With PET-OMat-S (machine-learned potential), we obtain for Gd3 Se1 Te2 (P3̄m1) (remark: not the ground state) a polycrystalline shear modulus in the Voigt-Reuss-Hill approximation of 22.61 GPa, a modulus of elasticity (Hill average) of 60.06 GPa, an elastic stiffness c11 of 87.10 GPa, an elastic stiffness c12 of 33.99 GPa, an elastic stiffness c13 of 51.80 GPa and an elastic stiffness c33 of 75.52 GPa. Calculations on Cs1 K1 Se1 (P4₂/mmc) with hybrid DFT (HSE06) yield a formation energy from the elements of -1.15 eV atom⁻¹. With MACE-MPA-0 (machine-learned potential), we obtain for Ca1 Cd1 O1 Se1 (P6₃mc) (remark: without LO-TO splitting) a maximum zone-center phonon frequency (no LO-TO splitting) of 508 cm^-1. With BEEF-vdW, we obtain for Ag1 Al1 Mg4 (I422) a formation energy from the elements of -0.05 eV atom⁻¹. With DFT (PBEsol), we obtain for Mn2Fe2HfZrSi4 (C222) (+5.4% shear strain between [010] and [001]) a near-Fermi-level density of states (DOS, window half-width ≈ 0.2 eV) of 0.604 states/eV per atom, an electron spin polarization in an energy window around EF of -30.03 %, a largest single-site spin moment (m_max) of 1.895 μ_B, an E(ε) − E(0) of 12.11 meV/atom and a tangential stress of 5.368 GPa. With vdW-DF3-opt1, we obtain for zinc-blende beryllium telluride a volume per atom of 22.3 Å^3/atom. Calculations on CsKAg2ZrS4 (P2) with rSCAN (remark: doubtful: it includes the strain energy of another functional's geometry) yield a K₂Ag₂ZrS₄–Cs₂Ag₂ZrS₄ mixing energy (C222 endmembers as reference) of 2.941 meV/atom. With DFT (PBEsol), we obtain for Cd2 Sn1 Ti1 (P4/mmm) (constrained to the TiAu₂Sn lattice) a phonon-limited basal-plane resistivity at 300 K of 8.183 μΩ·cm, a c-axis ρe-ph at 300 K of 9.623 μΩ·cm, an electron-phonon interaction constant lambda of 0.133 and an electron mean free path (EMFP) at 300 K of 20.36 nm. With DFT (PBEsol), we obtain for Pt3Si2 (R-3m) an elastic stiffness c33 of 289.6 GPa, an elastic stiffness c44 of 32.76 GPa, a Poisson's ratio (Hill) of 0.406, a longitudinal sound velocity vl (polycrystalline) of 4.290 km/s, a speed of sound (shear waves, polycrystal) of 1.710 km/s and an elastic Debye temperature θD of 228.7 K. Calculations on N2 Se1 Ti2 (P3̄m1) (constrained to the Zr₂N₂Se lattice) with WC yield a calculated band-gap energy of 0.00 eV. With PBEsol+DMFT, we obtain for Ni1 Rh1 Zr6 (Pm3̄) a largest local d moment surviving at long times in the paramagnet of 0.053 μ_B, a largest instantaneous d-shell magnetic moment of 1.247 μ_B and a QP mass enhancement of 1.038. With DD-RSH-CAM, we obtain for P1 S1 (C2/c) a calculated band-gap energy of 3.81 eV. With r2SCAN-L, we obtain for Al1 Ga1 Sb2 (P2₁/m) a calculated Eg (direct) of 0.465 eV. With DFT (PBEsol), we obtain for Br2 Fr1 K2 O1 Rb1 (I4mm) a formation energy from the elements of -1.52 eV atom⁻¹. Calculations on Mo1 Rh2 (Immm) with DFT (r2SCAN) yield a unit cell dimension a of 2.713 Å, a cell length b of 3.828 Å, a cell length c of 8.231 Å, a ρ_calc of 11.72 g/cc and a mean distance to the closest neighbouring atom of 2.713 Å. With DFT (PBEsol), we obtain for Au2 Mg1 Sr1 (P4/mmm) (remark: doubtful) an average vF of 6.821 10⁵ m/s. With TM, we obtain for MgPd2Al (P4/mmm) a volume per atom of 14.9 Å^3/atom. With SevenNet-l3i5+D3(BJ) (machine-learned potential), we obtain for O6 Sn1 Ti1 Zn2 (R3) (remark: without LO-TO splitting) a maximum zone-center phonon frequency (no LO-TO splitting) of 703 cm^-1. With DFT (PBEsol), we obtain for Sr2LaAgF8 (I4/mmm) (on the lattice of Ca2LaAgF8) a lowest zone-center optical phonon frequency (negative if imaginary) of 92.79 cm^-1, an ε∞ (isotropic average) of 2.627, a long-wavelength index of refraction (isotropic average) of 1.621 and a double refraction (ne − no) of 0.000. In experiments on CaSi (Cmcm), the highest zone-centre phonon is 355.9 cm⁻¹ (film, micro-Raman at room temperature). Calculations on CrB-type calcium monosilicide (under uniaxial strain of -3% in the [100] direction, other dimensions fixed) with SevenNet-0 (machine-learned potential) (remark: without LO-TO splitting) yield a maximum zone-center phonon frequency (no LO-TO splitting) of 300 cm^-1. Calculations on Sn4Te5 (I4/m) with DFT (r2SCAN) yield a formation energy from the elements of -0.21 eV atom⁻¹. Calculations on Cr3 V5 (R32) with r2SCAN+rVV10 yield a near-Fermi-level density of states (DOS, window half-width ≈ 0.4 eV) of 1.077 states/eV per atom and a mixing energy relative to Cr and V in the Pm3̄n structure of -5.529 meV/atom. Calculations on Ge1 Si4 Sn1 (P3m1) (+0.8% uniaxial strain parallel to [0001]) with DFT (r2SCAN) yield a unit cell dimension a of 3.995 Å, a cell length c of 19.88 Å, a ρ_calc of 3.670 g/cc, a mean distance to the closest neighbouring atom of 2.418 Å, a minimum first-shell distance around Si of 2.354 Å and a longest Si bond length in the first coordination shell of 2.613 Å. With r2SCAN+rVV10, we obtain for WMoO4 (R3m) (remark: without LO-TO splitting) a maximum zone-center phonon frequency (no LO-TO splitting) of 749 cm^-1.